DFT results

PBE0 run on ε-FeSi in P2_13, +2% biaxial strain parallel to (111), zero out-of-plane strain finished: calculated E_gap = 2.28 eV; vs lab value: unstrained FeSi (cubic, P213): band gap 0.06 eV (single crystal, electrical resistivity)
B3LYP run on tetragonal CuNa3O3 in P4_2/mnm, biaxially strained by +1.5% in the (110) plane finished: calculated E_gap = 3.00 eV
GGA-PBE run on Suzuki-type CoLi6Cl8, biaxially strained by -3.6% in the (001) plane finished: magnetic moment per atom = 0.20 Bohr magnetons per atom
PET-OMAD-S (machine-learned potential) run on hexagonal HgAg2 in P6_3/mmc (remark: without LO-TO splitting) finished: highest-frequency Γ mode without LO–TO splitting = 151 1/cm